MACE-MPA-0 (machine-learned potential) predicts that Fe<sub>2</sub>Co<sub>2</sub>PtNi<sub>3</sub> (space group #99) (-2% uniaxial deformation along [001]) has a volume of 11.9 Å³/atom.
PBE+D3(BJ) predicts that ordered MoS<sub>0.5</sub>Se<sub>1.5</sub> (space group #164) has a hole mass (harmonic mean over directions) of 0.934 m_e.
PBEsol gives Zn2Ag2AlAs (space group P4mm) a volume of 16.9 Å³/atom.
PBE+D3(BJ) predicts that orthorhombic WMo2ReS8 (space group Imm2, orthorhombic) ((010) in-plane biaxial strain of +0.8%) has a density of states within about 0.4 eV of the Fermi level of 0.247 states/eV per atom, an energy relative to the unstrained cell of 1.433 meV/atom and a mean in-plane stress, positive in tension of 1.778 GPa.
LAK predicts that ordered Ta<sub>0.5</sub>Nb<sub>0.5</sub>N (space group #44) has a calculated band gap of 0.59 eV.
r2SCAN gives RuPt (space group P-6m2) (at 4 GPa) a density of states within about 0.2 eV of the Fermi level of 1.315 states/eV per atom and a mean Fermi velocity of 3.715 10⁵ m/s.
As measured, SiO2 (P42/mnm) has an optical gap of 8.75 eV (single crystal, 290 K, optical absorption threshold). SCAN gives stishovite (SiO<sub>2</sub>) (space group #136) a calculated smallest direct gap of 6.326 eV.
PBEsol gives KFeTe<sub>2</sub> (space group #15) (+3% equibiaxial strain in (010), other strain components zero) a largest spin moment on one atom of 2.932 μB.
PBE+D3(BJ) predicts that NbMoSSe<sub>3</sub> (space group #156) has a volume of 19.7 Å³/atom.
SCAN predicts that YbScSi2 (space group Amm2) (remark: doubtful: it includes the strain energy of another functional's geometry) has a formation energy of -0.68 eV/atom.
PBE+D3(BJ) predicts that MoSSe (space group #156) (+1% biaxial strain parallel to (0001)) has a volume of 18.7 Å³/atom.
PBEsol gives HfSiC2 (space group P63mc) an elastic Debye temperature of 393.7 K.